[GW (G0W0@r2SCAN)] 1T-SnSe2: computed minimum direct band gap = 1.96 eV, renormalisation factor Z at the valence-band maximum = 0.75, quasi-particle pole strength at the conduction band bottom = 0.78, computed SOC-corrected band gap = 1.37 eV, computed Eg^dir (with SOC) = 1.94 eV [experiment: smallest direct gap 1.62 eV (CdI2 type (C6), direct transition, optical absorption), band gap 1.0 eV (CdI2 type (C6), indirect)]
[HSE06 hybrid DFT] Rb4OTe (Cmcm, #63): computed minimum direct band gap = 2.22 eV, computed SOC-corrected band gap = 2.17 eV, computed Eg^dir (with SOC) = 2.22 eV
[GW (G0W0@r2SCAN)] Mg4ZrN4 (P-1, #2): computed minimum direct band gap = 2.82 eV, renormalisation factor Z at the valence-band maximum = 0.75, quasi-particle pole strength at the conduction band bottom = 0.81, computed SOC-corrected band gap = 2.65 eV, computed Eg^dir (with SOC) = 2.82 eV
[r2SCAN meta-GGA] Na4SnCl6 (Cmcm, #63): computed minimum direct band gap = 4.07 eV, computed SOC-corrected band gap = 3.74 eV
[r2SCAN meta-GGA] YSF (C2/m, #12): computed minimum direct band gap = 3.30 eV
[r2SCAN meta-GGA] CaCdSnO4 (Imma, #74): computed minimum direct band gap = 2.09 eV, computed SOC-corrected band gap = 2.01 eV
[HSE06 hybrid DFT] RbKB2Br8 (R-3, #148): computed minimum direct band gap = 5.91 eV, computed SOC-corrected band gap = 5.78 eV, computed Eg^dir (with SOC) = 5.78 eV
[HSE06 hybrid DFT] Fr2SnCl4 (I4/mmm, #139): computed minimum direct band gap = 2.03 eV, computed SOC-corrected band gap = 1.85 eV, computed Eg^dir (with SOC) = 1.85 eV
[HSE06 hybrid DFT] tetragonal Na3PS4 (P-421c): computed minimum direct band gap = 3.38 eV, computed SOC-corrected band gap = 3.36 eV [experiment: band gap 4.05 eV (powder, UV-vis diffuse reflectance)]
[r2SCAN meta-GGA] Ca4AsNSe (I4mm, #107): computed minimum direct band gap = 1.59 eV
[r2SCAN meta-GGA] MgMnSe2 (P4/mmm, #123): computed minimum direct band gap = 2.18 eV
[HSE06 hybrid DFT] C10H6N8 (P2_1/c, #14): computed minimum direct band gap = 2.63 eV, computed SOC-corrected band gap = 2.63 eV